Q: What does r2SCAN+SOC give for the (110) face of La₂AsSe in P4/mmm (film thickness 15.2 Å) (remark: doubtful: it includes the strain energy of another functional's geometry)?
A: The surface energy σ is 0.61 J/m^2.

Q: What does DFT-LDA give for the (110) face of HfCu₂ in I4/mmm (film thickness 6.9 Å)?
A: The D(E) averaged from about 0.2 eV below to about 0.2 eV above E_F is 0.540 states/eV per atom.

Task: estimate the HSE result for an I_Te center (site 1 of 2) in Y₆ZnTe₃S₂ in C2/m (1 of 9 replaced).
Answer: D(E) averaged from about 0.4 eV below to about 0.4 eV above E_F 0.341 states/eV per atom

Q: What does PET-OMat-S (machine-learned potential) give for the (110) face of EuHg in Pm-3m (film thickness 13.4 Å)?
A: The surface energy σ is 0.48 J/m^2.

Q: What does HSE06@PBE give for a N_O center (site 6 of 8) in tin dioxide in P1 (doped with 12.5% nitrogen)?
A: The calculated widest gap in the density of states around E_F is 2.991 eV, the calculated electronic gap between occupied and empty levels is 2.991 eV and the total magnetization of the cell is 1 Bohr magnetons.
Measurements on undoped SnO2 (rutile, P42/mnm) find a band gap of 3.8 eV (powder, UV-vis-NIR diffuse reflectance).

Task: estimate the N12-SX result for the (100) face of CsLiCdTe₂ in I-4m2 (film thickness 9.2 Å).
Answer: calculated bandgap energy 2.63 eV

Task: estimate the mBEEF result for a Zr_Nb⁰ center in Zr₄TiNbN₆ in P3m1 (48-site supercell, all Δμ = 0 relative to the elemental phases) (remark: doubtful: it includes the strain energy of another functional's geometry).
Answer: formation energy E_f -1.93 eV

Task: estimate the PBEsol+SOC result for ZrTaCo₄ in F-43m.
Answer: magnetization M 0.20 μB per atom

Q: What does PBEsol+SOC give for an In_Ge center in α-cristobalite germanium dioxide (1 of 8 replaced)?
A: The total magnetization of the cell is 1 Bohr magnetons, the highest spin moment of any atom is 0.392 Bohr magnetons and the maximum absolute local orbital moment is 0.003 Bohr magnetons.

Task: estimate the EV93 result for the (100) face of CaHf₂Ir₂ in I4/mmm (film thickness 4.4 Å) (remark: doubtful).
Answer: D(E) averaged from about 0.2 eV below to about 0.2 eV above E_F 0.952 states/eV per atom

Task: estimate the HSE result for the (001) face of CoNi₂Al₂ in I4/mmm (film thickness 21.5 Å) (remark: doubtful: it includes the strain energy of another functional's geometry).
Answer: surface energy σ 2.27 J/m^2

Q: What does HISS give for a (110) film of ScAuAg (about 7 Å thick)?
A: The D(E) averaged from about 0.2 eV below to about 0.2 eV above E_F is 0.503 states/eV per atom.